DFT results

Compound & Symmetry & Case & Functional & Result & expt. \\
\hline
trigonal MgNi3Ga2 & P-3m1, #164 & - & r2SCAN meta-GGA & total magnetic moment per atom 0.00 μB per atom & - \\
monoclinic Sc4CO3 & C2/m, #12 & face: (1 0 1) & r2SCAN meta-GGA & γ_(101) for the most stable termination 1.34 J m-2 & - \\
rhombohedral BaBiO3 & - & - & r2SCAN meta-GGA & formation energy from the elements -1.99 eV atom⁻¹ & - \\
orthorhombic Sr3Ag2As3 & Immm, #71 & - & r2SCAN meta-GGA & elastic shear modulus 27 GPa; elastic modulus (E) 70 GPa & - \\
triclinic W4(N2H)(N3)23 & P1, #1 & - & HSE06+D3 & formation energy from the elements 0.66 eV atom⁻¹ & - \\
tetragonal V2O5 & P4/n, #85 & - & HSE06 hybrid DFT & calculated Eg^dir 2.64 eV & V2O5 (Pmmn): smallest direct gap 2.3 eV (powder, diffuse reflectance) \\
orthorhombic KNaBa2B12Se2 & C2221, #20 & - & HSE06 hybrid DFT & calculated energy band gap 0.97 eV & - \\
monoclinic Y3BiS6 & C2/m, #12 & - & r2SCAN+rVV10 & total magnetic moment per atom 0.00 μB per atom & - \\
tetragonal Ba2Pt2ZnIn & P-4m2, #115 & - & r2SCAN meta-GGA & volume 26.7 A^3/atom & - \\
tetragonal HfGaSb & P4/nmm, #129 & - & r2SCAN+rVV10 & formation energy from the elements -0.40 eV atom⁻¹ & - \\
cubic LiBaZnInF6 & F-43m, #216 & - & G0W0 with spin-orbit coupling & calculated energy band gap 6.35 eV & - \\
monoclinic BiHgO2Cl & P21/m, #11 & - & r2SCAN+rVV10 & layer exfoliation energy 42.0 meV/Å²; E_exf (no vdW term) 23.2 meV/Å² & - \\